Computed values

Within r²SCAN+rVV10, GaSe₂Zn in Pmn2₁, No. 31 is found to have a net magnetic moment of 0.00 μB/atom.
BaKLaO₉ReTi₂ in P3m1, No. 156 was studied in r²SCAN+U, where its density equals 6.62 g/cm³.
Within r²SCAN+rVV10, Bi₂Se in P3̄m1, No. 164 is found to have a formation energy of -0.24 eV/atom.
RhAu2Al6 in I4/mmm was studied in DFT-r2SCAN, where its net magnetic moment equals 0.00 μB/atom.
Within r²SCAN+U, BaO₁₆V₆ in P1̄, No. 2 is found to have a formation energy of -2.44 eV/atom.
Within DFT-r2SCAN, CdSe₄Ti₂ in C2/m, No. 12 is found to have a volume of 22.5 Å³/atom.
Within DFT-r2SCAN, Ti3Nb2Mn5 in R3m is found to have a volume of 15.2 Å³/atom.
Ba3V4Ag3 in Cmcm was studied in DFT-r2SCAN, where its formation energy equals 0.06 eV/atom.
Cu₂LaPd in Pmma, No. 51 was studied in a learned potential, quasi-harmonic to first order, on a structure that the potential relaxed and DFT didn't, where its mean linear thermal expansion at 300 K by a learned potential equals 14.1 10⁻⁶/K, its mean linear thermal expansion from 300 to 1000 K by a learned potential equals 14.4 10⁻⁶/K, its mean Grüneisen parameter at 300 K by a learned potential equals 1.81, its thermal pressure coefficient at 300 K by a learned potential equals 4.05 MPa/K, its thermal expansion along a at 300 K by a learned potential equals 17.0 10⁻⁶/K and its thermal expansion along b at 300 K by a learned potential equals 7.6 10⁻⁶/K.
Within DFT-r2SCAN, BFe₃Ge₂Mn₃ in P6̄2m, No. 189 is found to have a computed band gap of 0.00 eV.
Within DFT-r2SCAN, B₂N₅Nb₁₃ in P3, No. 143 is found to have a net magnetic moment of 0.00 μB/atom.
Ca3Fe4Cu2As6 in C2/m was studied in DFT-r2SCAN, where its net magnetic moment equals 0.00 μB/atom.
Within DFT-r2SCAN, Cu₂O₄Si in I4₁/a, No. 88 is found to have a density of 4.67 g/cm³, an energy above competing phases of 147 meV/atom and a cohesive energy of 4.99 eV/atom.
NaAg2F6 in C2/c was studied in DFT-r2SCAN, where its volume equals 14.1 Å³/atom.
In experiments on AgScSn (P-62m), the volume is 20.94 Å³/atom (293 K, diffraction). Within DFT-r2SCAN, AgScSn in F4̄3m, No. 216 (no spin) is found to have a volume of 22.7 Å³/atom.
C₂HfO₅ in Pnma, No. 62 was studied in r²SCAN+rVV10, where its density equals 5.93 g/cm³, its energy above competing phases equals 86 meV/atom and its cohesive energy equals 6.69 eV/atom.
BiSbF in P21/c was studied in r²SCAN+rVV10, where its density equals 7.74 g/cm³, its energy above competing phases equals 79 meV/atom, its cohesive energy equals 3.19 eV/atom and its states at Fermi level equals 0.06 per eV per atom.
Sb4Se3S3 in P21/m was studied in r²SCAN+rVV10, where its volume equals 26.4 Å³/atom.
Within DFT-r2SCAN, Cu2Mg2O3 in Pm is found to have a formation energy of -1.88 eV/atom.
BiGa₂O₅ in Pnma, No. 62 was studied in r²SCAN+rVV10, where its net magnetic moment equals 0.00 μB/atom.
Co₄Sn₅ in C2/m, No. 12 was studied in DFT-r2SCAN, where its states at Fermi level equals 0.49 per eV per atom.
Within DFT-r2SCAN, the (112) surface of chalcopyrite ZnGeSb2 in I-42d (remark: may be polar) is found to have a surface energy of 0.60 J/m2.
CuMg₄O₅ in C2/m, No. 12 was studied in r²SCAN+U, where its formation energy equals -2.57 eV/atom.
CuGa₂Si₂ in P3̄m1, No. 164 was studied in DFT-r2SCAN, where its volume equals 17.7 Å³/atom.